Na3Li(SO4)2·6H2O (space group #161); HSE06 hybrid DFT; formation energy -1.43 eV per atom
PdGa (space group P213); HSE06 hybrid DFT; formation energy -0.81 eV per atom; vs experimental value: formation enthalpy -143.2 kJ/mol, or -0.7421 eV/atom (powder, direct synthesis calorimetry)
full-Heusler MnRu2Si; RPBE (remark: in its own antiferromagnetic order); magnetic moment 0.00 μB/atom
lawrencite (FeCl2); PBE+D3 (remark: D3 may have made this false); cell length a 3.481 Å; c 17.631 Å; vs experimental value: a = 3.579 Å (CdCl2 type)
siderite (FeCO3) (space group R-3c); HSE06, Reuss's bound, as under hydrostatic pressure; B0 113 GPa; vs experimental value: bulk modulus 117 GPa
Cr5Ge3 (space group #140); HSE06 hybrid DFT; spin moment at the Cr site 3.57 μ_B
CaI2 (space group #164); HSE06, corrected for spin-orbit coupling; computed minimum direct band gap 5.04 eV
alpha-InCl (space group #198); SCAN; formation energy -1.00 eV per atom; vs experimental value: formation enthalpy -44.5 kcal/mol, or -0.965 eV/atom (298 K)
C54 TiSi2 (space group Fddd); SCAN; B0 150 GPa; vs experimental value: bulk modulus 148.9 GPa (single crystal, Hill average of Nakamura's measured elastic constants)
GaLiS2 (space group #33); HSEsol; computed bandgap energy 4.26 eV; vs experimental value: optical gap 4.02 eV (at 80 K, from a Tauc plot of absorption, on a single crystal)
AlSb; optB88-vdW; cell length a 6.215 Å; vs experimental value: a = 6.135 Å (zinc blende)
TaCaO2N (space group #26); optB88-vdW; atomic volume 12.4 Å³/atom
Si; HSE06+D3; ΘD 662 K; vs experimental value: Debye temperature 645 K (diamond, 300 K)
cubic perovskite KMnF3 (space group Pm-3m); HSEsol; formation energy -2.96 eV per atom
YbNaS2 (space group #166); DFT (PBE); formation energy -1.57 eV per atom
rock-salt VN (space group Fm-3m); r2SCAN meta-GGA; energy required to separate the solid into free neutral atoms 5.95 eV per atom; vs experimental value: cohesive energy 6.24 eV per atom (NaCl type)
USi3 (space group Pm-3m); DFT (PBEsol); atomic volume 15.8 Å³/atom; vs experimental value: volume 16.36 Å³/atom (diffraction)
mullite-type Fe4Bi2O9; r2SCAN meta-GGA; atomic volume 13.6 Å³/atom; vs experimental value: volume 13.34 Å³/atom (diffraction)
NdPt2 (space group Fd-3m); DFT (PBEsol); cell length a 7.697 Å; vs experimental value: a = 7.694 Å (diffraction)
olivine-type Mg2GeSe4, on the r2SCAN structure; G₀W₀@r2SCAN, plus r2SCAN's shift by spin-orbit coupling; computed minimum direct band gap 3.07 eV; vs experimental value: band gap 2.02 eV (orthorhombic, single crystal)
Cd4As2Br3 (space group Pa-3); OFR2; computed minimum direct band gap 1.25 eV
CrB-type ScSi; HSE06+D3; atomic volume 17.1 Å³/atom
CsCl-type LaAg (space group Pm-3m); DFT (PBE); cell length a 3.831 Å; vs experimental value: a = 3.814 Å (CsCl type, polycrystal, 298 K, X-ray diffraction)
SnSr2Se5 (space group #18); PBE+D3; atomic volume 26.4 Å³/atom; vs experimental value: volume 26.99 Å³/atom (293 K, diffraction)